{"formula": "GaSeCl", "sg": "Pmmn, no. 59", "xc": "r2SCAN+D3(BJ)", "average volume per atom [Å³/atom]": 22.3}
{"formula": "Au2AlGaO4", "sg": "R-3m", "xc": "HISS", "average volume per atom [Å³/atom]": 11.4}
{"formula": "C₂₆H₁₆O₂", "sg": "P2₁/c, no. 14", "xc": "HSE06+D3", "average volume per atom [Å³/atom]": 9.9, "experimental value": "volume 10.26 Å³/atom (296 K, diffraction)"}
{"formula": "Ca2MgNi4In3", "sg": "P-4m2", "xc": "DFT (PBEsol)", "average volume per atom [Å³/atom]": 19.4}
{"formula": "TaNbSi3C5", "sg": "P3m1", "case": "+2% uniaxial strain along [1-100]", "xc": "r2SCAN meta-GGA", "average volume per atom [Å³/atom]": 12.1}
{"formula": "Ni3Ti-type TiPt₃", "case": "ε_biax = -2% in the (0001) plane", "xc": "r2SCAN meta-GGA", "average volume per atom [Å³/atom]": 14.8, "experimental value": "unstrained TiPt3 (P-3m1): volume 14.61 Å³/atom (diffraction)"}
{"formula": "Y₂AuMg", "sg": "Fm-3m, no. 225", "xc": "r2SCAN meta-GGA", "average volume per atom [Å³/atom]": 24.7}
{"formula": "CaLaGdCu₆", "sg": "P-6m2, no. 187", "xc": "PET-OMat-S (machine-learned potential)", "average volume per atom [Å³/atom]": 19.8}
{"formula": "SrMgLa₂O₅", "sg": "Immm, no. 71", "xc": "r2SCAN meta-GGA", "average volume per atom [Å³/atom]": 15.1}
{"formula": "Mo₂SnSe₆", "sg": "Cm, no. 8", "xc": "r2SCAN+D3(BJ)", "average volume per atom [Å³/atom]": 22.4}
{"formula": "LaFeO₃", "sg": "Imma, no. 74", "case": "ε_biax = -1.6% in the (001) plane", "xc": "DFT (PBEsol)", "remark": "doubtful", "average volume per atom [Å³/atom]": 10.9, "experimental value": "unstrained LaFeO3 (Pnma): volume 12.14 Å³/atom (275 K, diffraction)"}
{"formula": "ZnAl2B6", "sg": "P6/mmm", "case": "P6/mmm order with 42% unlike pairs", "xc": "r2SCAN meta-GGA", "average volume per atom [Å³/atom]": 8.6}